Calculated properties

TiN / WC / density of states within about 0.2 eV of the Fermi level 0.421 states/eV per atom / mean Fermi velocity 7.084 10⁵ m/s
tetragonal InLiO (P4/mmm, #123), +4.5% (110) biaxial strain / DFT-PBEsol (remark: without LO-TO splitting) / highest zone-center phonon 444 cm-1
InGaAlSb3 (P3m1) / PBEsol+D3 / volume 30.2 Å³/atom
trigonal MnFeCo4Ni2 (P3m1, #156), +2% equibiaxial strain in (0001), other strain components zero / DFT-r2SCAN / density of states within about 0.2 eV of the Fermi level 0.610 states/eV per atom / spin polarisation near the Fermi level -52.24 % / largest spin moment on one atom 3.178 μB
trigonal AlAsNP (P3m1, #156) / rev-vdW-DF2 / density 3.361 g/cm³ / mean distance to the nearest neighbour 2.103 Å / lattice constant a 3.247 Å / lattice constant c 7.948 Å / mean distance from the As site to its 3 nearest neighbours 2.330 Å
tetragonal BaTi2Sb2S (P4/mmm, #123), under uniaxial strain of -0.8% in the [001] direction / DFT-PBEsol / mean transverse strain 0.148 %
Mn2CoNiSb2 (R3m), at 6 GPa / DFT-PBEsol / theoretical band gap 0.00 eV
tetragonal SrTiO3 (P4mm, #99) / DFT-PBEsol / volume 11.8 Å³/atom [observed: SrTiO3 (Pm-3m): volume 11.91 Å³/atom (diffraction)]
rhombohedral TaNbMo3 (R3m, #160), under uniaxial strain of +2.4% in the [1-100] direction / DFT-r2SCAN / density of states within about 0.2 eV of the Fermi level 0.489 states/eV per atom / energy relative to the unstrained cell 6.508 meV/atom / uniaxial stress, positive in tension 5.271 GPa
monoclinic HfZrSi4 (P2/c, #13) / DFT-PBE / theoretical band gap 0.00 eV
monoclinic Fe2PtNi (P2/m, #10), -1.5% (001) biaxial strain / RPBE / magnetic moment 1.62 μB/atom
HfZrS2Se2, sheet / DFT-PBE / lattice constant a 3.736 Å / lattice constant b 6.454 Å / mean distance to the nearest neighbour 2.604 Å / height between the outermost atoms 3.240 Å / shortest distance from Zr to its first shell of neighbours 2.580 Å / longest distance from Zr to its first shell of neighbours 2.707 Å
CdZrO3 (R3c) / DFT-r2SCAN / elastic Debye temperature 473.3 K
Pb2FeTaO6 (Fm-3m), spins alternating (001) planes / DFT-HSE06 / magnetic moment 0.00 μB/atom
rhombohedral ScAlO3 (R32, #155), -1.5% (10-10) biaxial strain / DFT (LDA) / volume 9.6 Å³/atom [observed: unstrained ScAlO3 (Pnma): volume 9.30 Å³/atom (283 K, diffraction)]
monoclinic Hf4Si3Ge (P2/m, #10) / PET-MAD-S 1.6 (machine-learned potential) / formation energy -0.46 eV/atom
hexagonal InTe (P63/mmc, #194), constrained to the InSe lattice / PBE+D3 (remark: doubtful: the gap is so narrow that the bands may be crossed or inverted) / theoretical smallest direct gap 1.125 eV [observed: unstrained InTe (I4/mcm): band gap 0.22 eV (polycrystal, optical absorption)]
hexagonal Co6ZrSiGe5 (P6mm, #183), +3% (0001) biaxial strain / DFT (LDA) (remark: doubtful: the average over energy may be far from the value at the Fermi level itself, and can even change the other way) / density of states within about 0.4 eV of the Fermi level 0.749 states/eV per atom
orthorhombic Ag3Sn, +2.4% equibiaxial strain in (001), other strain components zero / DFT-PBEsol (remark: doubtful) / energy relative to the unstrained cell 13.21 meV/atom
tetragonal BaCaMn2O6 (P4/mmm, #123), +1.5% equibiaxial strain in (001), other strain components zero / PET-OMat-S (machine-learned potential) (remark: not the ground state) / energy relative to the unstrained cell 4.437 meV/atom / mean in-plane stress, positive in tension 3.803 GPa
trigonal LuSc2N3 (P-3m1, #164) / DFT-PBEsol / density of states within about 0.2 eV of the Fermi level 0.025 states/eV per atom
monoclinic SnSi3O8 (C2, #5), -1.2% (001) biaxial strain / DFT-PBEsol / lattice constant a 7.132 Å / lattice constant b 7.095 Å / lattice constant c 7.238 Å / density 3.001 g/cm³ / mean distance to the nearest neighbour 1.652 Å / shortest distance from Sn to its first shell of neighbours 1.940 Å
cubic LaPtSb (F-43m, #216), constrained to the HoPtSb lattice / WC / theoretical smallest direct gap 1.213 eV
rhombohedral SnGe4STe4 (R3m, #160), under uniaxial strain of +1% in the [11-20] direction / rev-vdW-DF2 / volume 27.2 Å³/atom
tetragonal CoNiAl2 (P4/mmm, #123), under 16 GPa / DFT-r2SCAN / volume 10.7 Å³/atom
Li2Cu2NCl (Immm) / DFT-PBEsol / longest distance from Li to its first shell of neighbours 1.996 Å
tetragonal ZrNbCN (P4/mmm, #123) / DFT-PBEsol / density of states within about 0.2 eV of the Fermi level 0.356 states/eV per atom / mean Fermi velocity 7.905 10⁵ m/s / shear modulus (Hill average) 188.7 GPa / Young's modulus (Hill average) 463.6 GPa / elastic constant C11 491.3 GPa / elastic constant C12 230.9 GPa
orthorhombic InGa2PAs2 (Imm2, #44), -3% (001) biaxial strain / DFT-PBEsol / hole mass (harmonic mean over directions) 0.075 m_e / energy relative to the unstrained cell 15.04 meV/atom / mean in-plane stress, positive in tension -3.483 GPa
tetragonal Mg2GeZnO4 (P4mm, #99) / AM05 (remark: doubtful: it includes the strain energy of another functional's geometry) / formation energy -1.85 eV/atom
trigonal GeSi3C3Sn (P3m1, #156), under 3 GPa / rev-vdW-DF2 / change in volume -3.370 %
orthorhombic MnFe2Pt4Ni5 (Pmm2, #25) / DFT (LDA) / volume 12.1 Å³/atom
cubic SrSnO3 (Pm-3m), -1% uniaxial strain along [111] / PET-OMat-S+D3(BJ) (machine-learned potential) / volume 13.6 Å³/atom [observed: unstrained SrSnO3 (Pnma): volume 13.07 Å³/atom (diffraction)]